{"compound": "B2 ScAg(111)", "method": "DFT (r2SCAN)", "surface energy [J/m2]": 1.4}
{"compound": "SnGe2Si(102)", "space_group": "#122", "method": "r2SCAN+rVV10", "surface energy [J/m2]": 1.2}
{"compound": "CO2", "space_group": "#205", "system": "P atom occupying an O lattice site (P_O)", "method": "the study of a defect (r2SCAN+rVV10, against HSE06's band edges)", "defect's formation energy in mid-gap, under the growth that favours it [eV]": 5.60}
{"compound": "MgGeO3", "space_group": "Pbca", "method": "hybrid DFT (HSE06)", "theoretical least direct gap [eV]": 4.99, "theoretical band gap with spin-orbit coupling [eV]": 4.99, "experiment": "optical gap 5.68 eV (polycrystal, 295 K, diffuse reflectance)"}
{"compound": "SrCa3V4(PO4)8", "space_group": "#12", "method": "r2SCAN+U", "volume [Å³/atom]": 12}
{"compound": "orthorhombic perovskite ScAlO3", "method": "GW (G₀W₀@r2SCAN)", "theoretical band gap [eV]": 7.7}
{"compound": "MgAg3Al intermetallic", "space_group": "#123", "method": "DFT (r2SCAN)", "energy of formation [eV/atom]": -0.1}
{"compound": "Ni", "space_group": "Fm-3m", "method": "r2SCAN+rVV10", "largest atomic moment [μB]": 0.81, "magnetisation [T]": 0.84, "size of the spin polarisation at Fermi level [%]": 76, "lead of parallel spins over the best other order [meV per magnetic atom]": 92, "experiment": "ordered moment 0.6 μB (fcc, for Ni, 0 K, neutron diffraction), saturation magnetisation 0.609 T (300 K)"}
{"compound": "barium strontium vanadium nitride BaSrV4N8", "space_group": "#162", "method": "DFT (r2SCAN)", "static permittivity that screens a point charge": 17.5}
{"compound": "MnCo5Al2 intermetallic", "space_group": "#123", "system": "(001) surface plane", "method": "DFT (r2SCAN)", "surface energy [J/m2]": 2.5}
{"compound": "yttrium ruthenium rhodium boride YRu2RhB2", "space_group": "#65", "system": "(010) surface plane", "method": "DFT (r2SCAN)", "surface energy [J/m2]": 2.1}
{"compound": "TaBe12 intermetallic", "space_group": "#139", "system": "(110) surface plane", "method": "DFT (r2SCAN)", "work function [eV]": 4.8}